DFT-PBE run on In3P2As (Cc), +0.5% uniaxial strain along [001] finished: calculated lowest direct bandgap = 0.298 eV
PBE0@PBE run on orthorhombic GeS (Pnma), +2% biaxial strain in the (100) plane finished: calculated lowest direct bandgap = 2.691 eV [experimental value: unstrained GeS (Pnma): smallest direct gap 1.7 eV (single crystal, 20 K, photoreflectance)]
r2SCAN0 run on tantala (Ta2O5) (Cmmm), +0.75% biaxial strain in the (001) plane finished: calculated lowest direct bandgap = 5.226 eV [experimental value: unstrained Ta2O5 (Amm2): band gap 4.0 eV (powder, diffuse reflectance)]
DFT-PBE run on orthorhombic magnesium silicon nitride (Pna21), +1.2% biaxial strain in the (010) plane finished: calculated lowest direct bandgap = 4.132 eV [experimental value: MgSiN2 (Pna21): smallest direct gap 6.35 eV (film, optical transmittance)]
HSE06@PBE run on Cs6OBr4 (R-3c) finished: calculated lowest direct bandgap = 3.156 eV
HSE06@PBE run on K2TeOF4 (Cmcm), at 3 GPa finished: calculated lowest direct bandgap = 6.551 eV
DFT (LDA) run on GeSc2SeTe3 (Imm2), at 1.5 GPa (remark: doubtful: the gap is so narrow that the bands may be crossed or inverted) finished: calculated lowest direct bandgap = 0.157 eV
DFT-HSE06 run on B3 magnesia finished: calculated lowest direct bandgap = 5.236 eV [experimental value: MgO (Fm-3m): band gap 7.7 eV (direct, optical)]
DFT-PBE run on Li2ZrTeO6 (R3), +1.6% biaxial strain in the (0001) plane finished: calculated lowest direct bandgap = 3.092 eV
DFT-r2SCAN run on GeSiO4 (P21), +1.5% uniaxial strain along [100] finished: calculated lowest direct bandgap = 5.192 eV
DFT (LDA) run on titanium orthosilicate (TiSiO4) (P2) finished: calculated lowest direct bandgap = 3.988 eV
PBEsol0 run on InAlO3 (P63/mmc), +1% uniaxial strain along [0001] finished: calculated lowest direct bandgap = 4.940 eV
HSE06@PBE run on MgZn2O3 (Cm), +2% biaxial strain in the (010) plane, other dimensions held finished: calculated lowest direct bandgap = 2.978 eV [experimental value: MgZn2O3 (alloy, P63mc): band gap 3.99 eV (film, optical transmission)]
HSE06@PBE run on InAlN2 (Cm), +1.6% biaxial strain in the (001) plane, other dimensions held finished: calculated lowest direct bandgap = 2.107 eV [experimental value: Al0.5In0.5N (alloy, wurtzite, P63mc): optical gap 2.56 eV (film, sputtered on sapphire, degenerate n-type 10^20-10^21 cm-3, Burstein-Moss shifted)]
PBE0@PBE run on low quartz (silicon dioxide) finished: calculated lowest direct bandgap = 8.743 eV [experimental value: SiO2 (P42/mnm): optical gap 8.75 eV (single crystal, 290 K, optical absorption threshold)]
HSE06@PBE run on Zn2SnGeO6 (R3), +1.5% biaxial strain in the (0001) plane finished: calculated lowest direct bandgap = 2.761 eV